Simulation summary

formula  symmetry  system  theory  remark  result  observed
NaSc2SbO6  R3, rhombohedral  -  LDA  doubtful  direction-averaged hole mass mh (harmonic mean) 4.486 mₑ  -
Ga  R-3m  -2.25% biaxial strain in the (0001) plane  r2SCAN  doubtful  E(ε) − E(0) 9.568 meV per atom  -
Mg2Sc2Li  I4/mmm, tetragonal  -  MVS  doubtful: the average over energy may be far from the value at the Fermi level itself, and can even change the other way  density of states N(E) averaged over approximately EF ± 0.2 eV 0.717 states/eV per atom  -
MnPtTe  R3m, rhombohedral  [1-100] axis strained by -1.5%, remaining dimensions unchanged  PBEsol+DMFT  -  largest long-lived d-shell local moment in the paramagnetic state 4.160 μB; largest instantaneous d-electron local moment 4.221 μB  -
CoAg2Ni6Cu6  Fmm2, orthorhombic  -  OFR2  -  net magnetic moment μ 0.32 μB/atom  -
CoTe  I4/m, tetragonal  -  HSE06  -  density of states N(E) averaged over approximately EF ± 0.2 eV 0.634 states/eV per atom  -
C2H6Hg2O6Te2  C2/c, monoclinic  P = 6 GPa  HSE06+D3  -  D_calc 6.950 g/cm^3; average nearest-neighbor distance 1.562 Å; mean Te-site bond distance (CN = 3) 1.911 Å  -
Sc6Ni2Ga3Sn  I4mm, tetragonal  -  HSE06  -  formation energy -0.59 eV/atom  -
MgTiN2  I41/amd  -  TM  -  formation energy -1.41 eV/atom  -
Pt2MnGa  Fm-3m, cubic  constrained to the Ni2MnGa lattice  TPSS  -  density of states N(E) averaged over approximately EF ± 0.2 eV 0.551 states/eV per atom; Fermi-surface average of vF 4.928 10⁵ m/s; spin polarization near EF -31.14 %; highest spin magnetic moment among all atomic sites 3.356 μB  -
Ge  Pm-3n  -  PBEsol  -  cell volume per atom 18.8 Å3/atom  Ge (Fd-3m): volume = 22.63 Å³/atom (diffraction)
UAs  P6_3/mmc, hexagonal  starting prototype: wurtzite  HSE06  -  formation energy -1.15 eV/atom  UAs (Fm-3m): formation enthalpy = -234.3 kJ/mol (298.15 K, National Bureau of Standards selected thermochemical value)
Ba3ZnSe4  R-3c, rhombohedral  -  SG4  -  conduction-band effective mass 0.80 mₑ  -
SrPdPb3  I4mm, tetragonal  constrained to the SrPdSn3 lattice  WC  -  calculated band-gap energy 0.00 eV  -
MgFePdPt  Pmma, orthorhombic  ordered Pmma structure with 75% unlike-atom pairs  r2SCAN  -  density of states N(E) averaged over approximately EF ± 0.4 eV 0.529 states/eV per atom; spin polarization near EF -57.86 %; highest spin magnetic moment among all atomic sites 3.371 μB; energy relative to the Pmmm ordering -3.895 meV per atom  -
ScGaN2  R-3m  -  LDA  -  calculated band-gap energy 1.29 eV  -